Simulation summary

Within HISS, the (10-10) surface of BaNi2Si in R-3m (11.6 Å film) is found to have a work function of 3.0 eV.
Measurements on NbYO4 (C2/c) find a volume of 12.22 Å³/atom (diffraction). Within r²SCAN, tetragonal NbYO4 in I4_1/a, No. 88 is found to have a volume of 12 Å³ per atom.
Lithium at the zinc position in ZnO2 in Pa-3, No. 205 (substitution level 1/16) was studied in MACE-MPA-0 (machine-learned potential), where its substitution energy equals -0.6 eV.
Within r²SCAN+SOC, lanthanum at the yttrium position in ZnCuRhY3Mg3 in P3, No. 143 (substitution level 1/9) is found to have a density of states within about 0.4 eV of the Fermi level of 0.735 states/eV per atom.
Neutral interstitial hydrogen in Au5Pt4 in I4/mmm, No. 139 (in the platinum-rich limit, using a cell of 27 atoms) was studied in PET-OMat-S (machine-learned potential), where its formation energy equals 0.2 eV.
Gallium at the tantalum position in B-Ta2O5 (x_Ga = 8.33%) was studied in HSE, where its lattice constant a equals 12.79 Å, its lattice constant b equals 4.885 Å, its lattice constant c equals 5.544 Å, its mean distance from the doped site to its 6 nearest neighbours equals 1.990 Å and its change in volume per atom equals 0.266 %.
NpCuPO in P4/nmm was studied in HSE, where its density of states within about 0.2 eV of the Fermi level equals 0.094 states/eV per atom, its spin polarisation near the Fermi level equals 75.31 % and its largest spin moment on one atom equals 2.667 μB.
Within HSE, a neutral carbon monovacancy (site 2 of 2) in VNb2Ta3C6 in C2/m, No. 12 (36-site supercell) is found to have a density of states within about 0.4 eV of the Fermi level of 0.305 states/eV per atom.